Compound, Symmetry, Case, Method, Remark, Result, experiment
ZrNCl (zirconium nitride chloride), -, "sheet, uniaxially strained in-plane by +1.5%, normal to a shortest lattice vector, remaining dimensions unchanged", LDA, -, conduction band minimum below the vacuum level 5.08 eV, -
ordered AlP₀.₅As₀.₅, "Pm, No. 6", "+1.6% uniaxial deformation along [010], cell otherwise fixed", PBE, -, calculated bandgap energy 1.36 eV, -
CrAl₃, "Pm3̄m, No. 221", using the CrIr₃ cell parameters, MACE-MPA-0 (machine-learned potential), without LO-TO splitting, highest-frequency Γ mode without LO–TO splitting 340 1/cm, -
rock-salt strontium selenide, "Fm3̄m, No. 225", under biaxial strain of +3% in the (001) plane, PBEsol, -, theoretical density 4.422 g/cm³; average nearest-neighbour interatomic distance 3.073 Å; min. Sr–1NN distance 3.073 Å; maximum first-shell Sr–neighbour separation r_max 3.191 Å; relative change in the (001) interplanar spacing -0.811 %, unstrained SrSe (Fm-3m): density = 4.54 g/cm³
SrZn2Sb2, P-3m1, -, r2SCAN, doubtful, electronic density of states near the Fermi level (within about 0.2 eV) 0.020 states/eV per atom, -
CuTe₂Cl, -, "sheet, in-plane strain: +2.4%, biaxial", r2SCAN, -, ionisation energy 5.32 eV, -
monoclinic sodium hydroxide, -, under biaxial strain of +2% in the (001) plane, PET-MAD-S 1.6 (machine-learned potential), doubtful: it relaxed to a cell whose proportions differ from the given one's by over 8%, energy relative to the unstrained structure 1.955 meV/atom; avg. in-plane stress (+ = tension) 1.150 GPa, -
Cd₂Ag₃In₃, "P6̄m2, No. 187", -, TPSS, -, electronic density of states near the Fermi level (within about 0.2 eV) 0.309 states/eV per atom, -
Fe₄As, "Pm3̄m, No. 221", -, LDA, -, electronic density of states near the Fermi level (within about 0.2 eV) 1.334 states/eV per atom; largest atomic spin magnetic moment 3.163 μ_B, -
PbHgS₂, "P3m1, No. 156", -, PBE+U, -, electron effective mass 0.18 m_0, -
C (carbon), "Fd3̄m, No. 227", under 1.5 GPa pressure, r²SCAN+rVV10, -, Voigt–Reuss–Hill shear modulus 550.1 GPa; isotropic Young's modulus in the Voigt–Reuss–Hill (VRH) scheme 1182 GPa; second-order elastic constant C11 1120 GPa; second-order elastic constant C12 134.8 GPa; second-order elastic constant C44 592.2 GPa, "C (cubic, Fd-3m) at ambient pressure: C12 = 125 GPa (single crystal); C (diamond, Fd-3m) at ambient pressure: shear modulus = 536 GPa (isotropic-solid value), Young's modulus = 1200 GPa (approximate value), C11 = 1076 GPa (single crystal, 293 K, ultrasonic), C44 = 576 GPa (single crystal, 298 K, adiabatic)"
GaAs (gallium arsenide), -, under biaxial strain of +1% in the (001) plane, r2SCAN, -, mean atomic volume 23.0 Å³ per atom, unstrained GaAs (F-43m): volume = 22.59 Å³/atom (diffraction)
cubic perovskite BiAlO₃, "Pm3̄m, No. 221", under 6 GPa pressure, PET-MAD-S 1.6 (machine-learned potential), -, mean atomic volume 10.3 Å³ per atom, -
HfSe₂ (hafnium diselenide), "P6₃/mmc, No. 194", -, rev-vdW-DF2, -, total energy relative to the octahedrally coordinated 1T polytype 188.0 meV/atom, -
PtPd₂NiSi₄, "Pm, No. 6", uniaxial [100] strain of +2%, PBEsol, -, cell parameter a 5.557 Å; lattice parameter b 3.440 Å; length of lattice vector c 5.884 Å; theoretical density 8.547 g/cm³; average nearest-neighbour interatomic distance 2.376 Å; min. Pd–1NN distance 2.416 Å, -
CeCoO₃, "R3̄c, No. 167", -, PBEsol, -, E_f -2.32 eV atom⁻¹, -
Pt3Au, Pm-3m, -, AM05, -, bulk modulus B_0 249 GPa, -
marcasite-type ruthenium diphosphide, -, uniaxial [100] strain of +3%, r2SCAN, -, hole effective mass (harmonic mean over directions) 0.259 m_0; axial stress under uniaxial loading (tensile positive) 10.21 GPa, -
Ta₃Ge₂Si₄, "C2, No. 5", uniaxial [100] strain of -1%, PBEsol, -, electronic density of states near the Fermi level (within about 0.2 eV) 0.383 states/eV per atom, -
IrRhCo₂, "Cm, No. 8", -, PBEsol, -, E_f 0.05 eV atom⁻¹, -
ordered Si₀.₅Ge₀.₅, "I4̄m2, No. 119", "-2.4% (001) biaxial strain, out-of-plane dimension fixed", GFN1-xTB (tight binding), -, frequency of the lowest Γ-point optical mode (negative values denote imaginary frequencies) 64.87 1/cm, -
CrMoN₂, "R3̄m, No. 166", -, PBE, not the ground state, E_f -0.28 eV atom⁻¹, -
K2NiF4-type dicalcium silicate, -, under biaxial strain of +1% in the (110) plane, rigid-ion Morse (force field), -, mean atomic volume 11.2 Å³ per atom, "unstrained Ca2SiO4 (P21/c): volume = 14.02 Å³/atom (298 K, diffraction)"
Pt, Fm-3m, -0.5% biaxial strain in the (001) plane, PBE, -, electronic density of states near the Fermi level (within about 0.2 eV) 1.882 states/eV per atom; avg. Fermi velocity v_F 4.011 10⁵ m/s; energy relative to the unstrained structure 0.414 meV/atom; avg. in-plane stress (+ = tension) -0.977 GPa, -